Computed values

Formula; Symmetry; System; Method; Remark; Result; experiment
Fe2Ni; P-3m1; +1.5% biaxial strain in the (10-10) plane, other dimensions held; PET-OMat-S (machine-learned potential); -; "strain energy 6.117 meV/atom; avg. in-plane stress (+ = tension) 5.482 GPa"; -
M'-YTaO4; P2/c; +2% biaxial strain in the (010) plane; HSE06@PBE; -; theoretical lowest direct bandgap 6.250 eV; unstrained YTaO4 (C2/c): optical gap = 5.0 eV (single crystal, absorption edge from Tauc plots of polarized transmittance)
InAlPAs; P3m1; -; GGA-PBEsol; -; theoretical band gap Eg 0.56 eV; -
Ti5Cr2N7; C2/m; C2/m order with 38% unlike pairs; SevenNet-0 (machine-learned potential); without LO-TO splitting; ω_max(Γ) 635 1/cm; -
HfTiGe2; Cmmm; -; r2SCAN+rVV10; -; average DOS within approximately ±0.2 eV of the Fermi level 0.416 states/eV per atom; -
CdZnSSe; Pmm2; +1.2% uniaxial strain along [010]; Stillinger-Weber (force field); -; "strain energy 1.053 meV/atom; tension-positive uniaxial stress 1.184 GPa"; -
ordered Zr₀.₂₅Ti₀.₇₅O₂; C222; +3% biaxial strain in the (010) plane; GGA-PBE; -; "maximum first-shell bond length around zirconium 2.101 Å; εzz (z normal to the (010) plane) -3.777 %"; -
MoNb₇N₈; Pmmm; -; GGA-PBE; doubtful: it includes the strain energy of another functional's geometry; ΔHf -1.04 eV atom⁻¹; -
AgAsBr₄; C2/m; -; PBE+D3(BJ); -; "polycrystalline shear modulus in the Voigt-Reuss-Hill approximation 7.94 GPa; Young's modulus E in the Hill approximation 20.58 GPa; Poisson's ratio νH in the Hill approximation 0.296"; -
ordered Cs₀.₅Li₁.₅O; P-3m1; -; GGA-PBE; -; "frequency of the lowest Γ-point optical mode (negative values denote imaginary frequencies) -46.45 1/cm; direction-averaged optical dielectric constant 2.722; directionally averaged long-wavelength refractive index 1.650; linear birefringence (e-ray index minus o-ray index) -0.015"; -
ReWS2Se2; P3m1; at 6 GPa; PBE+D3(BJ); -; "cell length a 3.129 Å; unit-cell parameter c 11.96 Å; crystal density 9.700 g/cc; average nearest-neighbor distance 2.426 Å; minimum first-shell distance around W 2.387 Å; maximum first-shell bond length around tungsten 2.514 Å"; -
rock-salt NbC; Fm-3m; +2.4% biaxial strain in the (001) plane; GGA-PBEsol; without LO-TO splitting; ω_max(Γ) 565 1/cm; unstrained NbC (Fm-3m): zone-centre TO phonon = 17 THz, or 567 cm⁻¹ (zone-centre optical mode, TO and LO not distinguished)
ordered Mg₀.₅Zn₀.₅Cl₂; P-4m2; -; LAK; -; electron band mass 0.44 m_e; -
vanadium(IV) oxide; P4₂/mnm; on the lattice of NbO2; AM05; -; "average DOS within approximately ±0.2 eV of the Fermi level 0.701 states/eV per atom; degree of spin polarisation around EF 99.11 %; max. atomic spin moment ms 1.097 Bohr magnetons"; -
Cd2InC; Cmcm; -; GGA-PBE; -; average DOS within approximately ±0.2 eV of the Fermi level 0.317 states/eV per atom; -
In₂GaAs₃; P3m1; -; r²SCAN; -; "polycrystalline shear modulus in the Voigt-Reuss-Hill approximation 32.49 GPa; Young's modulus E in the Hill approximation 82.70 GPa; elastic stiffness coefficient c11 108.2 GPa; elastic stiffness coefficient c12 38.22 GPa; elastic stiffness coefficient c13 32.81 GPa; elastic stiffness coefficient c33 121.9 GPa"; -